First-principles data

Compound	Space group	Case	expt.	Method	Remark	Result
FeOF	Pmmn, No. 59	-	-	r²SCAN+rVV10	-	calculated least direct gap 1.60 eV
H3C–Si–CH2–Si(NH)–OCH3 surface dimer under −1% strain	-	-	-	Quantum ESPRESSO (PBE, equivalent core)	-	O 1s shift 0.47 eV; Si 2p shift of the left atom 0.70 eV
SrAlGeH	R-3m	(0001) surface	-	r²SCAN+rVV10	-	surface energy 0.47 J/m²
K2Ag2Ca3Br10	C2/m	-	-	r2SCAN	-	magnetic moment 0.00 μB per atom
CuNbTe2	P63mc, No. 186	-	-	HSE06	-	calculated band gap 0.20 eV
Rh2PbGe	Pmmn, No. 59	-	-	r2SCAN	-	formation energy -0.40 eV per atom
Tl2Ba2S3	I213, No. 199	-	-	r2SCAN	-	volume 31.4 Å³ per atom
Li2PdCl6	R-3, No. 148	-	-	vdW-DF-cx	-	magnetic moment 0.00 μB per atom
BeScAlO4	Pnma	-	-	GW (G0W0 from r²SCAN)	-	calculated band gap 8.17 eV
BiICl2	P-1, No. 2	-	-	HSE06	-	calculated band gap 3.43 eV
NiCuSb2	P-3m1, No. 164	-	-	PBE	-	magnetic moment 0.00 μB per atom
ErRhGe	Pnma, No. 62	-	-	r2SCAN	-	volume 18.2 Å³ per atom
CoAl3	Pnma, No. 62	-	CoAl3 (phase not stated): formation enthalpy -36.4 kcal/mol (298 K)	r2SCAN	-	formation energy -0.35 eV per atom
S-doped Al30Ga16B2N48 under −1% strain	-	-	-	VASP (PBEsol, Makov-Payne)	-	(+/−) depth -0.0774 eV; optical ionisation energy 0.713 eV
TiPt3	I4/mmm, No. 139	-	-	PBE	-	magnetic moment 0.00 μB per atom
spinel ZnCo2O4	-	-	ZnCo2O4 (Fd-3m): highest zone-centre phonon 717.8 cm⁻¹ (film, resonance Raman)	PBEsol, harmonic	-	lowest optical phonon at Γ (negative if imaginary) by PBEsol 176 cm⁻¹; highest phonon at Γ without the LO shift by PBEsol 698 cm⁻¹; lowest phonon among the waves that double the cell (negative if imaginary) by PBEsol 107 cm⁻¹; most imaginary phonon (negative, or 0 if there is none) by PBEsol 0 cm⁻¹; top of the phonon spectrum by PBEsol 698 cm⁻¹; mean phonon frequency by PBEsol 424 cm⁻¹
(10-12) Ti2AlN MAX phase surface	-	-	-	r2SCAN	-	surface energy 2.23 J/m²
Ru4AlSi3	P4/mmm, No. 123	-	-	r2SCAN	-	magnetic moment 0.00 μB per atom
Al3BC	P63/mmc	(10-11) surface	-	r²SCAN+rVV10	may be polar	surface energy 2.37 J/m²
Ba2Sr(O2)3	Immm, No. 71	-	-	r²SCAN+rVV10	-	volume 15.4 Å³ per atom
Ti3ZnC	Pm-3m	-	-	r2SCAN	-	density 5.14 g/cm³; energy above competing phases 7 meV/atom; cohesive energy 5.19 eV/atom; states at Fermi level 0.59 per eV per atom
Sc2Rh3Pb	P4/mmm, No. 123	-	-	r²SCAN+rVV10	-	formation energy -0.71 eV per atom
CsLiS	P4/nmm, No. 129	-	-	HSE06	-	calculated band gap 3.46 eV
Al4PAs3 on SiGe3 at +0% strain, cation first	-	-	-	our DFT code (r²SCAN)	positive if it keeps its carrier in the second material	valence band offset 1.23 eV; conduction band offset -0.104 eV
CaPt	Pm-3m, No. 221	-	-	PBE	-	formation energy -0.84 eV per atom
La2AsO2	Cmce	-	-	HSE06	-	calculated band gap 1.42 eV
−2.5% strained Si-terminated 3C-SiC(111) surface functionalized with ⅔ CN and ⅓ CH3	-	-	-	VASP (PBE)	-	grafting energy 0.581 eV per site; ionisation potential 8.80 eV; electron affinity 7.64 eV
Co15Ir8B6	Fm-3m	-	-	r2SCAN	-	volume 11.0 Å³ per atom
sodium-doped Cu2O with a dopant concentration of 10^15 cm⁻³, grown at 675 °C and anion share 0.95	-	-	-	HSE06 defect energies in mass-action equilibrium	an upper limit	log10 of the compensating charge per cm³ 12
HO–Si(NH)–O–Si(O)–OCH3 surface dimer at a strain of +2%	-	-	-	PBE	-	strain and crowding energy 0.71 eV per dimer; ionisation energy 4.45 eV
ScOF	Fddd	-	-	r2SCAN	-	density 3.60 g/cm³; energy above competing phases 79 meV/atom; cohesive energy 6.58 eV/atom
Nb5Te4	I4/m	(110) surface	-	RPBE	-	adsorption energy of H by RPBE 0.07 eV